DFT results

* stannite Cu2ZnGeSe4 (space group I-42m): r2SCAN+rVV10 V/N 21.5 Å³/atom; vs measured: volume = 21.73 Å³/atom (diffraction)
* paraguanajuatite (bismuth(III) selenide): revPBE+D3 V/N 27.6 Å³/atom; vs measured: volume = 28.38 Å³/atom (diffraction)
* potassium gold tin sulfide (K2Au2SnS4) (space group P-1, triclinic): hybrid DFT (HSE06) (remark: it relaxed far from the starting structure) V/N 32.3 Å³/atom; vs measured: volume = 26.85 Å³/atom (diffraction)
* CoP3 (cobalt triphosphide) (space group Im-3, cubic): PBE+D3 V/N 13.9 Å³/atom; vs measured: volume = 14.33 Å³/atom (diffraction)
* Fe2(SeO3)3 (ferric selenite) (space group P6_3/m, hexagonal): B3LYP V/N 15.4 Å³/atom; vs measured: volume = 14.04 Å³/atom (293 K, diffraction)
* α-quartz-type GaAsO4 (space group P3121): vdW-DF-cx V/N 13.7 Å³/atom; vs measured: volume = 13.61 Å³/atom (173 K, diffraction)
* hexagonal tetraphosphorus decaoxide (space group R3c, rhombohedral): DFT (r2SCAN) V/N 15.7 Å³/atom; vs measured: volume = 14.48 Å³/atom (diffraction)
* BaSO4 (space group Pnma): r2SCAN+rVV10 V/N 14.2 Å³/atom; vs measured: volume = 14.45 Å³/atom (diffraction)